According to HSE06@PBE, neutral antisite Se on the S sublattice (Se(S)) in a sheet of WSSe (36-atom cell) (remark: doubtful) has a valence band maximum below the vacuum level of 5.92 eV.

According to DFT (PBE), the BiSbSe3 (1 0 0) surface [Pnma] (11.6 Å film) has an electron affinity of 4.37 eV.

At the DFT (PBEsol) level, a Ga-on-Ge substitution (Ga(Ge)) (next to 1 Mo, 5 Si and 4 W) in WMoGe2Si2 [P4mm] (25% Ga) shows a density of states within about 0.4 eV of the Fermi energy of 0.251 states/eV per atom.

At the HSE06@PBE level, a (0 1 0) slab of GaNbO4 (gallium orthoniobate) [Cmmm] (10.0 Å film) shows an electron affinity of 4.77 eV.

According to MACE-MPA-0 (machine-learned potential), the AgPt3Au2 (1 0 0) surface [C2] (9.3 Å film) has a γ_surf of 0.99 J/m2.

At the DFT (PBE) level, the (001) surface of Hf3Co2Ge3 [Cmcm] (13.2 Å film) (remark: doubtful: it includes the strain energy of another functional's geometry) shows a γ_surf of 1.58 J/m2.

At the revPBE level, the (11-20) surface of InGaNAs [P3m1] (5.6 Å film) shows an electron affinity of 4.34 eV.

According to DFT (PBEsol), an Al-on-Zn substitution (Al(Zn)) in K4ZnAs2 [R-3m] (1 in 4) has a lattice constant a of 5.722 Å, a cell parameter along the c axis of 26.77 Å, an average distance from the dopant site to its 2 nearest neighbors of 2.310 Å and a ΔV/V (per-atom volumes) of 1.825 %.

According to rSCAN, a P-on-C substitution (P(C)) (5-fold site) in rhombohedral tetraaluminium tricarbide (1 in 12) (remark: doubtful) has a total spin magnetic moment of the cell of 0.107 μB and a maximum local spin moment of 0.004 μB.

According to DFT (PBEsol), the (110) surface of MnFeNi [Pmmm] (4.0 Å film) (remark: doubtful) has a magnetic moment of 1.30 μB per atom.

According to DFT (PBEsol), a neutral vacancy on the C sublattice (V(C)) (next to 3 Nb and 3 W) in TaNbW2C4 [P3m1] (32-atom cell, from the pure elements) has a defect formation energy of 0.64 eV.

At the DFT (PBEsol) level, the P2Te3 (0 1 0) surface [Pnma] (5.8 Å film) shows a calculated bandgap of 0.31 eV.

At the r2SCAN+SOC level, the (010) surface of Sc2InN3 [Immm] (4.6 Å film) (remark: doubtful: it includes the strain energy of another functional's geometry) shows a γ_surf of 1.13 J/m2.

According to PBE+D3(BJ), the (11-20) surface of MgCdSSe [P3m1] (16.7 Å film) has a γ_surf of 0.60 J/m2.

According to PET-MAD-S 1.6 (machine-learned potential), Ge4Te3S [Pm-3m] (remark: doubtful: the cell and its end members may not have kept one structure) has an enthalpy of mixing ΔH_mix from the Fm-3m end members GeS and GeTe of 60.64 meV atom⁻¹.

According to DFT (PBE), W [Im-3m] has a density of states within about 0.4 eV of the Fermi energy of 0.481 states/eV per atom.

At the PET-OMat-S+D3(BJ) (machine-learned potential) level, skippenite (Bi2Se2Te) shows a volume per atom of 30.1 A^3/atom. In the lab, it shows a volume of 29.43 Å³/atom (diffraction).

According to DFT (PBEsol), a Sb-on-Ta substitution (Sb(Ta)) in TaIrO4 [Pmn21] (12.5% Sb) has a density of states within about 0.4 eV of the Fermi energy of 0.306 states/eV per atom.

According to optB86b-vdW, a sheet of BiSbTe3 [R3m] (3 layers) (remark: doubtful) has a valence band maximum below the vacuum level of 4.85 eV.

At the DFT-LDA level, TaFe [Pm-3m] shows a bulk modulus B of 265 GPa.

At the PBE+D3(BJ) level, an isolated sheet of SnSSe [P3m1] (2 layers) shows an average nearest-neighbor distance of 2.639 Å, a geometric thickness (center to center of the outermost atoms) of 9.093 Å and an avg. interlayer spacing of 6.065 Å.

According to PBEsol+D3(BJ), InGa3N4 [P3m1] has a calculated largest eigenvalue gap in the neighborhood of the Fermi level of 0.707 eV and a calculated electronic gap between occupied and empty levels of 0.707 eV. As measured, In0.25Ga0.75N (alloy, wurtzite, P63mc) has a band gap of 2.71 eV (film, spectroscopic ellipsometry).

At the DFT (PBE) level, the Co2GeSi (0 0 1) surface [P21] (4.5 Å film) shows an electron work function of 4.52 eV.

At the DFT (r2SCAN) level, Cd2Zn2PbGeO8 [Pmm2] (remark: doubtful) shows an orientationally averaged effective hole mass (harmonic average) of 1.158 m0.

According to DFT (PBE), a (001) slab of In (indium metal) (about 13 Å thick, with Sn for the outermost In) has a density of states within about 0.2 eV of the Fermi energy of 0.354 states/eV per atom.

According to LDA+SOC, a sheet of orthorhombic GeS [Pnma] (3 layers) has an electron affinity of 3.83 eV. When GeS (Pnma) is measured, the electron affinity is 4.11 eV (photoemission ionisation energy minus band gap).

At the PET-OMat-S (machine-learned potential) level, Sn substituting for Ge in Ge [P-3m1] (1 in 36) shows a ΔE_sub of 0.22 eV.

At the PBE+D3(BJ) level, HfZrSSe3 [Pm] shows an avg. interlayer spacing of 6.002 Å.

According to DFT (PBE), an O-on-N substitution (O(N)) (next to 4 Ge) in SnGe5N8 [R-3m] (1 in 16) has a calculated largest eigenvalue gap in the neighborhood of the Fermi level of 0.891 eV and a calculated electronic gap between occupied and empty levels of 0.000 eV.

At the SevenNet-0 (machine-learned potential) level, Hf2TiVO8 [Cm] shows a Voigt–Reuss–Hill shear modulus of 47.67 GPa, an isotropic Young's modulus in the Voigt–Reuss–Hill (VRH) scheme of 129.6 GPa, a maximum zone-centre phonon frequency ω_max of the modelled cell of 797.1 cm⁻¹, an enthalpy of mixing ΔH_mix from the Cm end members Ti3VO8 and Hf3VO8 of 19.42 meV atom⁻¹, a Poisson's ratio (Voigt–Reuss–Hill average) of 0.359 and a longitudinal sound velocity v_l (polycrystalline) of 6.023 km/s.

According to DFT-LDA, an isolated sheet of WSeTe [P63mc] (2 layers) (remark: doubtful) has a valence band maximum below the vacuum level of 5.30 eV.

At the HSE06@PBE level, a (1 1 0) slab of GaP (gallium monophosphide) (9.6 Å film) shows a calculated bandgap of 1.59 eV. Experimentally, bulk GaP (F-43m) has a band gap of 2.26 eV (approximate).